[PET-MAD-S 1.6+D3(BJ) (machine-learned potential)] triclinic CdZn3Be2SeS3Te2 [#1]: average volume per atom = 21 Å³/atom
[LDA] orthorhombic PdAgO2 [#47]: average volume per atom = 13 Å³/atom
[r2SCAN] rock-salt sodium bromide, at 1.5 GPa: average volume per atom = 24 Å³/atom [experiment: NaBr (Fm-3m) at ambient pressure: volume 26.64 Å³/atom (diffraction)]
[r2SCAN+D4] tetragonal B2NP [#115], -2% uniaxial strain along [001]: average volume per atom = 9 Å³/atom
[PBEsol] hexagonal InKO2 [#194]: average volume per atom = 14 Å³/atom
[r2SCAN+SOC] trigonal AlGa3N3As [#156]: average volume per atom = 14 Å³/atom
[PET-OMAD-S (machine-learned potential)] monoclinic In2Ga4AsP3BiSb [#5]: average volume per atom = 25 Å³/atom
[r2SCAN+D3(BJ)] monoclinic TiTeSe4 [#12]: average volume per atom = 25 Å³/atom